DFT results

Crystal; Symmetry; System; Functional; Remark; Result; measured
Mo2Co2NiSi4; P3m1, no. 156; +3% biaxial strain parallel to (0001); DFT (PBEsol); -; lattice strain Δd/d0 of the (0001) planes -3.289 %; -
BeHgZn2S4; P3m1, no. 156; -; MACE-MPA-0 (machine-learned potential); -; "single-crystal elastic constant C44 24.60 GPa; Hill-averaged Poisson ratio 0.317; polycrystalline P-wave velocity 4.695 km/s; transverse elastic wave velocity in the polycrystal 2.432 km/s; elastic Debye temperature θD 297.4 K"; -
TiMoS2Te2; P-6m2; -0.75% biaxial strain in the (0001) plane; DFT-LDA; -; net spin moment 0.00 μB per atom; -
C; R-3m, no. 166; -1.6% biaxial strain parallel to (0001); GFN1-xTB (tight binding); without LO-TO splitting; highest Γ-point phonon frequency 1608 cm-1; unstrained C (diamond, Fd-3m): highest zone-centre phonon 1331 cm⁻¹ (Raman)
ordered Si0.5Ge0.5; R3m, no. 160; -; r2SCAN meta-GGA; -; lowest zone-center optical phonon frequency (negative if imaginary) 97.01 cm-1; -
Sc2YGa3N6; Pm, no. 6; -; DFT (PBEsol); -; calculated minimum direct energy gap 1.155 eV; -
AlB2-type YB2; -; -; LAK; -; formation enthalpy -0.57 eV/atom; -
S2MoO9; P-3m1; -; DFT (PBEsol); doubtful; mean density of states in a window of roughly ±0.4 eV centred on EF 0.207 states/eV per atom; -
NbHg6; Fm-3m, no. 225; -; BLYP; doubtful: it includes the strain energy of another functional's geometry; formation enthalpy 0.13 eV/atom; -
beta-WB; Cmcm; -; PET-MAD-S 1.6 (machine-learned potential); -; volume per atom 10.3 Å³/atom; WB (I41/amd): volume 10.27 Å³/atom (diffraction)
VNbCB; R3m, no. 160; -; r²SCAN+rVV10; -; volume per atom 10.5 Å³/atom; -
zinc blende MnN; -; +2% biaxial strain in (110), no Poisson relaxation; DFT (PBE); -; ⟨vF⟩ 1.285 10⁵ m/s; -
PbZn2SeTe2; Cm; -; DFT (PBEsol); without LO-TO splitting; highest Γ-point phonon frequency 203 cm-1; -
RbGaCuN2; P-4m2, no. 115; uniaxial strain ε = +3% along [001]; DFT (PBE); -; volume per atom 18.6 Å³/atom; -
CaCdZnO3; P3m1, no. 156; -1.5% biaxial strain parallel to (0001); DFT (PBEsol); -; "ΔE vs. the undeformed cell 2.786 meV per atom; mean biaxial stress (tension positive) -1.833 GPa"; -
PbSnSSe; Pmm2, no. 25; uniaxial strain ε = -1.5% along [001]; DFT (PBEsol); -; "ΔE vs. the undeformed cell 0.907 meV per atom; stress along the uniaxial loading direction (positive for tension) -0.662 GPa"; -
NiCuAl2; R3m; -; r2SCAN meta-GGA; doubtful: it includes the strain energy of another functional's geometry; formation enthalpy -0.10 eV/atom; -
RbMnBr3; P63/mmc; spins ferromagnetic; DFT (PBE); -; formation enthalpy -1.28 eV/atom; -
AlBN2; R3m, no. 160; +2% biaxial strain in (0001), no Poisson relaxation; DFT (PBEsol); doubtful; hole eff. mass (directional harmonic avg.) 0.654 m0; -
ZrTiGe2S8; Immm, no. 71; -; DFT (PBEsol); -; calculated band gap 0.00 eV; -
Co4HfZrSi4; Cmmm; +3.6% shear strain between [010] and [100]; DFT (PBEsol); -; "mean distance to the closest neighbouring atom 2.327 angstrom; distance from silicon to the closest atom in its first coordination shell 2.206 angstrom; longest Si bond length in the first coordination shell 2.333 angstrom"; -
ordered CaMg1.75Zn0.25; Amm2, no. 38; +1% biaxial strain parallel to (001); DFT-LDA; -; "mean density of states in a window of roughly ±0.4 eV centred on EF 0.657 states/eV per atom; mean biaxial stress (tension positive) 0.753 GPa"; -
Fe2CoNi; P2/m; -; RPBE; -; "mean density of states in a window of roughly ±0.2 eV centred on EF 0.876 states/eV per atom; ⟨vF⟩ 2.876 10⁵ m/s; degree of spin polarisation around EF -58.40 %; largest atomic spin magnetic moment 2.534 Bohr magnetons"; -
InAs; -; -; PET-OMat-S+D3(BJ) (machine-learned potential); without LO-TO splitting; highest Γ-point phonon frequency 209 cm-1; highest zone-centre phonon 217.3 cm⁻¹ (zinc blende, 300 K, Raman)
Sr2OI2; Ibam, no. 72; -0.5% biaxial strain parallel to (100); HSE06@PBE; -; calculated band gap 4.42 eV; -
Ga7Te10; R32, no. 155; +2% biaxial strain parallel to (0001); DFT (PBE); -; volume per atom 34.5 Å³/atom; unstrained Ga7Te10 (R32): volume 31.10 Å³/atom (diffraction)
Mo2Ru3; R-3m; -; SevenNet-0 (machine-learned potential); -; volume per atom 14.8 Å³/atom; -
BiNbO4; Cmmm, no. 65; -; DFT (PBEsol); -; formation enthalpy -2.02 eV/atom; -
HgZnPI; Pmm2, no. 25; -; DFT-LDA; -; volume per atom 27.0 Å³/atom; -
WMoS2Se2; P-6m2, no. 187; uniaxial strain ε = -1% along [1-100]; GFN1-xTB (tight binding); doubtful: it relaxed to a cell whose proportions differ from the given one's by over 8%; volume per atom 18.0 Å³/atom; -
SnGeSb4Se8; Cm, no. 8; uniaxial strain ε = +1.5% along [100]; DFT (PBE); -; volume per atom 29.4 Å³/atom; -
GeO; Cmc21; -; r2SCAN meta-GGA; doubtful: it includes the strain energy of another functional's geometry; formation enthalpy -1.03 eV/atom; GeO (phase not stated): formation enthalpy -261.9 kJ/mol (298.15 K, brown form)